Computed values

According to PBE+D3(BJ), calcium oxide (at 10 GPa) has a volume of 12.7 Å³/atom. Measurements on CaO (Fm-3m) at ambient pressure find a volume of 13.95 Å³/atom (298 K, diffraction).

At the PET-OMAD-S (machine-learned potential) level, intermetallic Nb₇Au (Im3̄m, No. 229) shows a volume of 17.4 Å³/atom.

According to PW91, TiWAlC (titanium tungsten aluminum carbide) (P6₃mc, No. 186) has a volume of 13.6 Å³/atom.

At the PBEsol level, intermetallic IrPtNiAl₃ (P4mm, No. 99) shows a volume of 13.1 Å³/atom.